trigonal Ge2P2Te5 [P-3m1, No. 164] / HISS / theoretical Eg (direct): 0.514 eV
MgHgO2 [R-3m] / HSEsol / theoretical Eg (direct): 3.601 eV / hole effective mass (harmonic mean over directions): 1.260 m_0
tetragonal Ga5As3Sb2 [I-4m2, No. 119] / LDA (remark: doubtful: the gap is so narrow that the bands may be crossed or inverted) / theoretical Eg (direct): 0.063 eV; vs experiment: GaAs0.6Sb0.4 (alloy, F-43m): band gap 0.95 eV (298 K, E0 transition; flash-evaporated films and bulk samples, optical measurement)
BeMgZn2S4 [P-42m], -1.5% biaxial strain in the (100) plane, other dimensions held / r2SCAN / theoretical Eg (direct): 3.638 eV
As3AlN4 [R3m] / PBEsol / theoretical Eg (direct): 0.426 eV
Ba3Lu4O9 [R32] / r2SCAN+D3(BJ) / theoretical Eg (direct): 3.608 eV; vs experiment: Ba3Lu4O9 (R3): band gap 5.64 eV (powder, diffuse reflectance)
orthorhombic NbAg3Se2Te2 [Cmm2, No. 35] / r2SCAN / theoretical Eg (direct): 1.691 eV
orthorhombic Al6AsSb5 [Pmm2, No. 25] / rev-vdW-DF2 / theoretical Eg (direct): 0.856 eV